DFT results

1. 2H-tungsten disulfide in P6_3/mmc, 2D sheet, 2-layer slab: r2SCAN+rVV10 ionization potential 5.53 eV [lab value: WS2 (R3m): ionisation energy 5.74 eV (film, 1 layer)]
2. zincblende Si0.5Ge0.5 in F-43m: PBEsol elastic Debye temperature 450.3 K